Task: estimate the DFT-r2SCAN result for AlAu4O2 in R-3m.
Answer: volume 13.8 Å³/atom

Q: What does DFT-r2SCAN give for InN in P42/mnm?
A: The formation energy is -0.05 eV/atom.
As measured, InN (P63mc) has a formation enthalpy of -4.8 kcal/mol, or -0.104 eV/atom (298 K).

Task: estimate the r2SCAN+rVV10 result for MnNiF8 in Pmmn.
Answer: largest atomic moment 2.26 μB, magnetisation 0.00 T and lead of parallel spins over the best other order -1 meV per magnetic atom

Task: estimate the r2SCAN+U result for Ni7Sr14O27 in Immm.
Answer: density 5.47 g/cm³, energy above competing phases 29 meV/atom and states at Fermi level 0.45 per eV per atom

Q: What does DFT-r2SCAN give for FeNi2Te in Amm2?
A: The formation energy is -0.08 eV/atom.

Q: What does r2SCAN+rVV10 give for BaZn2Sb2 in Pnma?
A: The density is 6.21 g/cm³, the energy above competing phases is -58 meV/atom and the cohesive energy is 2.90 eV/atom.

Q: What does DFT-r2SCAN give for D019 YAl3 in P63/mmc (elements: metals)?
A: The energy of the cheapest swap of two unlike atoms is 3.42 eV.

Task: estimate the DFT-PBEsol result for hexagonal C40 titanium disilicide.
Answer: volume 13.8 Å³/atom
In experiments on TiSi2 (Fddd), the volume is 14.14 Å³/atom (diffraction).

Q: What does DFT-r2SCAN give for Ta3B2 in P4/mbm?
A: The density is 14.92 g/cm³, the energy above competing phases is -32 meV/atom, the cohesive energy is 7.99 eV/atom and the states at Fermi level is 0.24 per eV per atom.
In the lab, it shows a density of 15 g/cm³ (X-ray).

Task: estimate the DFT-r2SCAN result for Hf7PdO16 in C2/c.
Answer: bulk modulus 186 GPa

Task: estimate the DFT-r2SCAN result for AlZnIr2 in Fm-3m.
Answer: formation energy -0.67 eV/atom

Task: estimate the DFT-HSE06 result for Na6O2IBr in Fm-3m.
Answer: calculated least direct gap 3.53 eV and calculated band gap with spin-orbit coupling 3.49 eV